We ran DSH on trigonal GaAlBP3 [P3m1] (+0.75% biaxial strain in the (0001) plane) and found that its calculated minimum direct band gap is 1.812 eV.
When orthorhombic MgCaO2 [Pmmn] (on the lattice of MgCdO2) is calculated with TASK, the calculated minimum direct band gap is 5.943 eV.
We ran HSE06 on orthorhombic GeSi7 [Pmm2] and found that its calculated minimum direct band gap is 1.270 eV.
We ran RS-DDH+SOC on tetragonal KTlCd2F4Cl2 [I4mm] (at 1 GPa) and found that its calculated minimum direct band gap is 6.071 eV.
We ran HSE06 on RbIn2TlSe4 [P-6m2] and found that its calculated minimum direct band gap is 1.686 eV.
We ran r2SCAN on orthorhombic LuAlTa2O8 [Cmmm] and found that its calculated minimum direct band gap is 2.895 eV.
We ran TPSSh on orthorhombic Al5P3As2 [Imm2] and found that its calculated minimum direct band gap is 2.076 eV.
When tetragonal Ga3PAs2 [I-4m2] (+2.4% biaxial strain in the (001) plane) is calculated with HSE06, the calculated minimum direct band gap is 1.407 eV.
When RbNa2AgO2 [Pnnm] (on the lattice of RbNa2AuO2) is calculated with HSE06, the calculated minimum direct band gap is 3.226 eV.
We ran LDA on tetradymite-type Bi2Se2Te (at 6 GPa) and found that its calculated minimum direct band gap is 0.404 eV. Experimentally, Bi2Se2Te (alloy, R-3m) at ambient pressure has a band gap of 0.25 eV (ARPES at 10-80 K).
When orthorhombic AlS (aluminium monosulfide) [Pnnm] is calculated with HSE06, the calculated minimum direct band gap is 2.809 eV.
When NaLa2InTe4 [P2/m] is calculated with B3LYP, the calculated minimum direct band gap is 2.189 eV, the G_H is 14.25 GPa, the E_Hill is 35.87 GPa, the Poisson's ratio (Voigt–Reuss–Hill average) is 0.259, the longitudinal acoustic velocity (polycrystalline average) is 2.970 km/s and the transverse sound velocity v_t of the polycrystalline aggregate is 1.694 km/s.
When orthorhombic ZnBiBr [Cmcm] is calculated with r²SCAN+D3(BJ) (remark: doubtful: the gap is so narrow that the bands may be crossed or inverted), the calculated minimum direct band gap is 0.108 eV.
When LaZnPO [R-3m] (on the lattice of YZnPO) is calculated with HSE06, the calculated minimum direct band gap is 2.309 eV. When unstrained LaZnPO (P4/nmm) is measured, the band gap is 1.5 eV (approximate).
We ran HSE06 on orthorhombic GeSi3 [Pmmn] and found that its calculated minimum direct band gap is 1.243 eV.
When rhombohedral InGa3AlAs5 [R3m] is calculated with PBEsol (remark: doubtful: the gap is so narrow that the bands may be crossed or inverted), the calculated minimum direct band gap is 0.054 eV.
When Cs2Bi2O5 [P1] (-1.5% uniaxial strain along [100]) is calculated with evGW0@r²SCAN, the calculated minimum direct band gap is 3.292 eV.
We ran DD-PBE0 on orthorhombic InSbO4 (indium antimonate) [Cmcm] (on the lattice of InAsO4) and found that its calculated minimum direct band gap is 3.676 eV.
When monoclinic In2GaAlSb4 [Cm] is calculated with B1WC, the calculated minimum direct band gap is 0.601 eV.
When zinc blende gallium(III) antimonide [F-43m] (at 1 GPa) is calculated with HSE06, the calculated minimum direct band gap is 0.839 eV. In experiments on GaSb (F-43m) at ambient pressure, the band gap is 0.67 eV (298 K).
We ran GW (G0W0@r²SCAN) on tetragonal SiC (carborundum) [P42/mnm] (-3% uniaxial strain along [100], other dimensions held) and found that its calculated minimum direct band gap is 3.694 eV. As measured, unstrained SiC (3C, F-43m) has a smallest direct gap of 6.0 eV (298 K).
We ran r²SCAN+D3(BJ)-ATM on trigonal BaRhO6I [P312] and found that its calculated minimum direct band gap is 2.240 eV.
We ran SCAN+rVV10 on orthorhombic SO2 (sulfurous anhydride) [P212121] (at 4 GPa) and found that its calculated minimum direct band gap is 2.786 eV.
We ran WC+SOC on tetragonal CaSnS2 [P4/mmm] (-3% biaxial strain in the (001) plane) and found that its calculated minimum direct band gap is 0.226 eV.
When tetragonal GaBP2 [P-4m2] (at 4 GPa) is calculated with GW (G0W0@r²SCAN), the calculated minimum direct band gap is 1.543 eV.
When rhombohedral Ga3AlP2As2 [R3m] is calculated with HSE06, the calculated minimum direct band gap is 2.033 eV.
We ran HSE12 on Ag2Al2SSe3 [C2] (+3.6% uniaxial strain along [100], other dimensions held) and found that its calculated minimum direct band gap is 2.679 eV.
We ran HSE06 on MoN2 [P63/mmc] (-1.2% uniaxial strain along [11-20]) and found that its calculated minimum direct band gap is 1.652 eV.
We ran PBEsol on Mg2Zn3Se2Te3 [R3m] and found that its calculated minimum direct band gap is 0.907 eV.
We ran HSE06@PBE on orthorhombic NaNO2 (sodium nitrite) [Imm2] and found that its calculated minimum direct band gap is 4.577 eV. When NaNO2 (Imm2) is measured, the optical gap is 3.14 eV (single crystal, 298 K, approximate, optical absorption edge).
We ran r²SCAN+SOC on orthorhombic MnO2 (manganese(IV) oxide) [Pnnm] and found that its calculated minimum direct band gap is 0.356 eV. Measurements on MnO2 (P42/mnm) find a band gap of 0.26 eV (powder).
We ran HSE06 on scheelite lanthanum orthoniobate and found that its calculated minimum direct band gap is 5.940 eV. Experiment gives LaNbO4 (C2/c) an optical gap of 4.35 eV (from a fit that allows for excitons, at an unstated temperature, by diffuse reflectance, on a powder).